DFT results

1. InTe5 (Cm, monoclinic): r2SCAN+rVV10 V/N 31 Å³ per atom
2. Bi (bismuth) (Im-3m, cubic): r2SCAN net spin moment 0.0 μB/atom
3. TiPd2Al3 (P-3m1, trigonal): r2SCAN net spin moment 0.0 μB/atom
4. Mg2SnN (P63/mmc, hexagonal): r2SCAN bulk modulus 73 GPa
5. orthorhombic hydrogen chloride: r2SCAN+rVV10 V/N 18 Å³ per atom; vs measured: volume 19.77 Å³/atom (diffraction)
6. MgGa2SnN4 (I-42m): G0W0 with spin-orbit coupling calculated electronic band gap 2.6 eV
7. Li4Fe3Cr3Sb2O16 (Cm), (100) surface: r2SCAN+U surface energy γ 1.0 J m-2
8. Zr2S3(10-1) surface (C2/m, monoclinic): PBEsol surface energy γ 0.6 J m-2